Simulation summary

| crystal | space group | case | expt. | method | result |
|---|---|---|---|---|---|
| ZrNb2SiC4 | R3m | - | - | LAK | density of electronic states g(E) within roughly 0.2 eV on either side of the Fermi level 0.185 states/eV per atom |
| Ni2CuAl3 | P3m1 | - | - | r2SCAN | density of electronic states g(E) within roughly 0.2 eV on either side of the Fermi level 0.423 states/eV per atom; Voigt–Reuss–Hill shear modulus 59.72 GPa; Young's modulus (Voigt–Reuss–Hill average) 156.6 GPa; C11 207.7 GPa; C12 108.8 GPa; C13 78.54 GPa |
| Nb3B4 | Immm | +2.4% (010) biaxial strain, out-of-plane dimension fixed | - | PBEsol | density of electronic states g(E) within roughly 0.2 eV on either side of the Fermi level 0.300 states/eV per atom; strain-induced change in total energy 24.34 meV atom⁻¹; avg. in-plane stress (+ = tension) 15.20 GPa |
| Co6N | P-31m | ferromagnetic | - | WC | density of electronic states g(E) within roughly 0.2 eV on either side of the Fermi level 1.205 states/eV per atom; DOS spin polarization near EF -48.79 %; maximum local spin moment 1.343 μ_B |
| Mo2IrPt5 | Amm2 | under biaxial strain of +2% in the (001) plane | - | SOGGA | density of electronic states g(E) within roughly 0.2 eV on either side of the Fermi level 0.807 states/eV per atom; strain-induced change in total energy 18.57 meV atom⁻¹; avg. in-plane stress (+ = tension) 9.921 GPa |
| CrB | Cmcm | +1.5% shear strain between [001] and [100] | - | PBEsol | density of electronic states g(E) within roughly 0.2 eV on either side of the Fermi level 0.665 states/eV per atom; average Fermi velocity 3.414 10⁵ m/s; strain-induced change in total energy 1.704 meV atom⁻¹; shear stress 4.471 GPa |
| MoSi | P2_13 | - | - | TM | density of electronic states g(E) within roughly 0.2 eV on either side of the Fermi level 0.667 states/eV per atom |
| MnBPb | P21/m | - | - | r2SCAN+rVV10 | density of electronic states g(E) within roughly 0.2 eV on either side of the Fermi level 0.398 states/eV per atom; DOS spin polarization near EF -4.72 %; maximum local spin moment 3.698 μ_B |
| HgVF6 | R-3 | - | - | r2SCAN | density of electronic states g(E) within roughly 0.2 eV on either side of the Fermi level 0.543 states/eV per atom; DOS spin polarization near EF 100 %; maximum local spin moment 0.978 μ_B |
| Zr2TaCu3 | P4/mmm | - | - | rev-vdW-DF2 | density of electronic states g(E) within roughly 0.2 eV on either side of the Fermi level 0.988 states/eV per atom |
| Ta3Hf2W3 | Immm | on the lattice of Ta3Nb2W3 | - | HISS | density of electronic states g(E) within roughly 0.2 eV on either side of the Fermi level 0.655 states/eV per atom |
| beta-MnO2 | P42/mnm | -0.75% biaxial strain in the (001) plane | unstrained MnO2 (P42/mnm): ordered moment = 2.34 μB (for Mn) | LDA | density of electronic states g(E) within roughly 0.2 eV on either side of the Fermi level 0.244 states/eV per atom; maximum local spin moment 2.594 μ_B |